Simulation summary

## K2NaLiPbO4 (Cm)
HSE results
formation energy per atom: -1.3 eV per atom

## Ti3W3Al2 (R32)
SevenNet-l3i5 (machine-learned potential) results
formation energy per atom: -0.3 eV per atom

## NiTeO4 (Imma)
GGA-PBEsol results
remark: not the ground state
formation energy per atom: -0.8 eV per atom

## Sn3Si6C (Imm2)
MACE-MPA-0 (machine-learned potential) results
formation energy per atom: 0.3 eV per atom

## U2Ni2In (P4/mbm)
LDA results
formation energy per atom: 0.1 eV per atom

## TiSn2S2Se4 (C2/m), 2D sheet, 1L
mBEEF results
remark: doubtful: it includes the strain energy of another functional's geometry
formation energy per atom: -0.6 eV per atom

## Cr2AgS4 (C2/m)
PET-OMat-S (machine-learned potential) results
formation energy per atom: -0.5 eV per atom

## Pd5Ag4Zn (P4/mmm)
HSE results
remark: doubtful: it includes the strain energy of another functional's geometry
formation energy per atom: -0.3 eV per atom

## Ag7Cu (P4/mmm)
vdW-DF3-opt2 results
remark: doubtful: it includes the strain energy of another functional's geometry
formation energy per atom: 0.0 eV per atom

## ordered LaGa0.5Al2.5 (Amm2)
r²SCAN+SOC results
remark: doubtful: it includes the strain energy of another functional's geometry
formation energy per atom: -0.5 eV per atom

## Mg3Rh2Zn4 (C2/m)
HSE results
remark: doubtful: it includes the strain energy of another functional's geometry
formation energy per atom: -0.4 eV per atom

## Ta3VS10 (Pm)
r²SCAN+D3(BJ)+SOC results
formation energy per atom: -0.8 eV per atom

## Mo2ReSe6 (Cm)
rVV10 results
formation energy per atom: -0.4 eV per atom

## KAg2PSe4 (I-42m)
HSE results
formation energy per atom: -0.5 eV per atom

## BaCaZn (P4/nmm)
LDA results
remark: doubtful: it includes the strain energy of another functional's geometry
formation energy per atom: 0.0 eV per atom

## In6TaVO8 (Pmm2)
MS1 results
remark: doubtful: it includes the strain energy of another functional's geometry
formation energy per atom: -1.5 eV per atom

## ordered Sn0.25Ge0.75C (Cm)
HSE results
remark: doubtful: it includes the strain energy of another functional's geometry
formation energy per atom: 0.7 eV per atom

## BaSrPdAg (F-43m)
LDA results
remark: doubtful: it includes the strain energy of another functional's geometry
formation energy per atom: -0.3 eV per atom

## Ba4Cd2AsP3 (Cm)
HSE results
formation energy per atom: -1.0 eV per atom

## Ta2MoIr3 (Pmc21)
GGA-PBEsol results
formation energy per atom: -0.5 eV per atom

## YSc3Sb3Te (Amm2)
HSE results
remark: doubtful: it includes the strain energy of another functional's geometry
formation energy per atom: -1.3 eV per atom

## HfPt2 (I4/mmm)
mBEEF results
remark: doubtful: it includes the strain energy of another functional's geometry
formation energy per atom: -1.1 eV per atom

## Zr3Ni2Si4 (C2/m)
GGA-PBEsol results
formation energy per atom: -0.9 eV per atom

## TaPd3 (Pmmn)
MS-PBEl results
remark: doubtful: it includes the strain energy of another functional's geometry
formation energy per atom: -0.5 eV per atom
lab value: TaPd3 (I4/mmm): formation enthalpy = -144.4 kJ/mol (direct synthesis calorimetry at 1473 K)

## PdAuCu2In4Sn8 (C2/m)
MS-B86bl results
remark: doubtful: it includes the strain energy of another functional's geometry
formation energy per atom: 0.0 eV per atom

## Y3AgZn2 (P4/mmm)
PET-OMat-S (machine-learned potential) results
formation energy per atom: -0.4 eV per atom

## Y5Sn3 (I4/mcm)
LDA results
remark: doubtful: it includes the strain energy of another functional's geometry
formation energy per atom: -0.8 eV per atom
lab value: Y5Sn3 (P63/mcm): formation enthalpy = -582.4 kJ/mol (calorimetry)

## MgCd2HgSe4 (I-42m)
HSE results
formation energy per atom: -0.8 eV per atom

## Y2GeSb (Cmcm)
r²SCAN+SOC results
formation energy per atom: -1.1 eV per atom

## Ni5Ga6 (Immm)
GGA-PBEsol results
formation energy per atom: -0.4 eV per atom

## Ta2W4Mo (Cm)
r²SCAN results
formation energy per atom: -0.1 eV per atom

## Mo2Ru4CuAl (R-3m)
GGA-PBEsol results
formation energy per atom: -0.1 eV per atom